[PET-OMat-S (machine-learned potential)] PtNiAl₃ (P3m1, no. 156): E_form = -0.79 eV atom⁻¹
[DFT-PBEsol] face-centered cubic Li, biaxially strained by +2.4% in the (110) plane: volume per atom = 20.7 Å3/atom; vs experimental value: unstrained Li (Fm-3m): volume 21.35 Å³/atom (diffraction)
[WC] Ti₂AlC MAX phase (P6₃/mmc, no. 194), +1.5% biaxial strain in (0001), no Poisson relaxation: near-Fermi-level density of states (DOS, window half-width ≈ 0.2 eV) = 0.337 states/eV per atom
[SCAN] ScCuS₂ (P3m1, no. 156): calculated direct band gap = 1.777 eV; vs experimental value: smallest direct gap 2.3 eV (optical absorption)